{"compound": "Pb2SSe", "space_group": "I41/amd", "system": "at 3 GPa", "method": "HSE06", "remark": "without LO-TO splitting", "highest phonon wavenumber at q = 0 (without LO–TO splitting) [cm^-1]": 190}
{"compound": "intermetallic Ca2AuGa", "space_group": "Fm-3m", "method": "SCAN", "E_f [eV atom⁻¹]": -0.71}
{"compound": "Ti6W3Ni2Pd", "space_group": "Immm", "method": "SevenNet-l3i5 (machine-learned potential)", "E_f [eV atom⁻¹]": -0.30}
{"compound": "Sr2Zn2GeSn", "space_group": "P-6m2", "method": "PBEsol", "average volume per atom [Å3/atom]": 25.5}
{"compound": "CaMg2P2", "space_group": "P-3m1", "system": "-2.4% uniaxial strain along [0001]", "method": "PET-OMat-S (machine-learned potential)", "softest optical mode frequency at q = 0 (negative if unstable) [cm^-1]": 162.2, "lattice thermal conductivity at 300 K, averaged over x, y and z [W/mK]": 7.180, "κ_lat ⊥ c at 300 K [W/mK]": 7.264, "c-axis lattice thermal conductivity at 300 K [W/mK]": 7.011, "isotopically pure lattice thermal conductivity κ_pure at 300 K, averaged over x, y and z [W/mK]": 7.333}
{"compound": "barium lead oxide BaPb3O4", "space_group": "I4mm", "method": "HSE06", "remark": "without LO-TO splitting", "highest phonon wavenumber at q = 0 (without LO–TO splitting) [cm^-1]": 483}
{"compound": "AcZn2PAs2N2", "space_group": "Fmm2", "method": "PBEsol", "remark": "doubtful: the cell and its end members may not have kept one structure", "formation energy referenced to the I-42m phases of AcZn2PN4 and AcZn2PAs4 [meV/atom]": 165.3}
{"compound": "indium gallium nitride InGa5N6", "space_group": "P3m1", "method": "MACE-MPA-0+D3(BJ) (machine-learned potential)", "remark": "without LO-TO splitting", "highest phonon wavenumber at q = 0 (without LO–TO splitting) [cm^-1]": 712}
{"compound": "scandium indium aluminum nitride ScInAl2N4", "space_group": "P2/m", "method": "PBEsol", "remark": "doubtful", "electron effective mass [mₑ]": 0.54}
{"compound": "lead magnesium sulfide Pb4MgS5", "space_group": "R-3m", "system": "at 0.5 GPa", "method": "HISS", "softest optical mode frequency at q = 0 (negative if unstable) [cm^-1]": 32.17}
{"compound": "CdZn3SeTeS2", "space_group": "Pmm2", "method": "PBEsol", "remark": "doubtful", "mean electronic dielectric constant ε∞": 7.392, "long-wavelength index of refraction (isotropic average)": 2.719}
{"compound": "Mg2Ti2Au2AgZn", "space_group": "P-4m2", "method": "rVV10", "calculated E_gap [eV]": 0.00}
{"compound": "calcium gallium silicide Ca2GaSi3", "space_group": "Pmm2", "method": "r2SCAN", "mass per unit volume [g/cm^3]": 3.117, "average nearest-neighbor distance ⟨dNN⟩ [Å]": 2.600, "length of lattice vector a [Å]": 4.121, "b [Å]": 4.348, "c-axis lattice parameter [Å]": 6.961, "Ca-site bond length averaged over the 12 nearest neighbours [Å]": 3.201}
{"compound": "silver gold aluminum oxide AgAuAl2O4", "space_group": "P-6m2", "method": "PET-OMat-S (machine-learned potential)", "Hill-averaged shear modulus GH [GPa]": 71.51, "Hill-averaged Young's modulus [GPa]": 187.1, "elastic constant C11 [GPa]": 288.1, "elastic constant C12 [GPa]": 86.10, "elastic constant C13 [GPa]": 71.85, "elastic constant C33 [GPa]": 448.0}
{"compound": "yttrium bismuth vanadium oxide YBiV2O8", "space_group": "I-4m2", "method": "PET-OMAD-S (machine-learned potential)", "bulk modulus B0 [GPa]": 125}
{"compound": "zinc tin phosphide ZnSnP2", "space_group": "P-4m2", "method": "r2SCAN", "length of lattice vector a [Å]": 4.002, "c-axis lattice parameter [Å]": 5.632, "mass per unit volume [g/cm^3]": 4.529, "average nearest-neighbor distance ⟨dNN⟩ [Å]": 2.412, "minimum first-shell distance around P [Å]": 2.375, "largest P–ligand distance in the first coordination shell [Å]": 2.523, "lab value": "ZnSnP2 (chalcopyrite, I-42d): density 4.527 g/cm³ (X-ray)"}
{"compound": "TiPtAg", "space_group": "P4/nmm", "method": "HSE06", "calculated E_gap [eV]": 0.00}
{"compound": "CaZnSi", "space_group": "P63/mmc", "method": "MACE-MPA-0 (machine-learned potential)", "remark": "without LO-TO splitting", "highest phonon wavenumber at q = 0 (without LO–TO splitting) [cm^-1]": 276}
{"compound": "intermetallic Mn2FeAl3", "space_group": "P4/mmm", "system": "+6.75% shear strain between [001] and [110]", "method": "PBEsol+SOC", "density of electronic states g(E) within roughly 0.2 eV on either side of the Fermi level [states/eV per atom]": 0.750, "maximum local spin moment [Bohr magnetons]": 2.025, "maximum absolute local orbital moment [Bohr magnetons]": 0.029}
{"compound": "sodium gold hydride NaAuH2", "space_group": "R-3m", "method": "PBEsol", "softest optical mode frequency at q = 0 (negative if unstable) [cm^-1]": 142.0, "mean electronic dielectric constant ε∞": 6.650, "long-wavelength index of refraction (isotropic average)": 2.579}
{"compound": "cadmium magnesium selenide Cd4MgSe5", "space_group": "R-3m", "method": "r2SCAN", "average volume per atom [Å3/atom]": 22.5}
{"compound": "niobium zirconium titanium nitride NbZr2TiN2", "space_group": "Amm2", "method": "MS0", "density of electronic states g(E) within roughly 0.2 eV on either side of the Fermi level [states/eV per atom]": 0.445}
{"compound": "scheelite ZrGeO4", "system": "+4.5% biaxial strain in the (001) plane, other dimensions held", "method": "PBEsol", "strain energy per atom [meV/atom]": 68.57, "mean in-plane stress (negative in compression) [GPa]": 21.21}
{"compound": "intermetallic Ti2ZnGa", "space_group": "I4/mmm", "system": "on the lattice of Ti2ZnSn", "method": "r2SCAN", "average nearest-neighbor distance ⟨dNN⟩ [Å]": 2.867, "Ga-site bond length averaged over the 12 nearest neighbours [Å]": 2.887}
{"compound": "RbSrCO3F", "space_group": "P-6m2", "method": "r2SCAN", "remark": "without LO-TO splitting", "highest phonon wavenumber at q = 0 (without LO–TO splitting) [cm^-1]": 1445}
{"compound": "alpha-RbN3", "space_group": "I4/mcm", "method": "PET-MAD-S 1.6 (machine-learned potential)", "E_f [eV atom⁻¹]": -0.23, "lab value": "formation enthalpy -0.4184 kJ/mol, or -0.001084 eV/atom (298 K, tabulated standard enthalpy of formation)"}
{"compound": "magnesium mercury sulfide Mg3HgS4", "space_group": "P-43m", "method": "GAM", "εs": 9.7}
{"compound": "rock-salt MgSe", "system": "at 6 GPa", "method": "PBEsol", "lattice thermal conductivity at 300 K, averaged over x, y and z [W/mK]": 20.09, "isotopically pure lattice thermal conductivity κ_pure at 300 K, averaged over x, y and z [W/mK]": 21.18}
{"compound": "Rb2SBr4I2", "space_group": "C2/m", "method": "PBEsol", "average volume per atom [Å3/atom]": 33.1}
{"compound": "Ta3CN2", "space_group": "P-62m", "method": "r2SCAN", "density of electronic states g(E) within roughly 0.2 eV on either side of the Fermi level [states/eV per atom]": 0.459, "directionally averaged bare plasma frequency [eV]": 4.170, "free-carrier plasma energy in the ab plane [eV]": 4.691, "ħω_p,c [eV]": 2.856, "orientationally averaged ρλ figure of merit [10⁻¹⁶ Ω m²]": 11.86, "basal-plane ρλ [10⁻¹⁶ Ω m²]": 9.469}
{"compound": "intermetallic Fe3Al", "space_group": "Fm-3m", "system": "-1% biaxial strain in the (001) plane", "method": "r2SCAN+SOC", "magnetization M [μ_B/atom]": 1.88, "lab value": "unstrained Fe3Al (Fm-3m): saturation moment per atom 1.3 μB"}
{"compound": "Cd2InPN4", "space_group": "Pmn21", "system": "on the lattice of Mg2InPN4", "method": "r2SCAN", "average nearest-neighbor distance ⟨dNN⟩ [Å]": 1.797, "Cd-site bond length averaged over the 4 nearest neighbours [Å]": 2.140}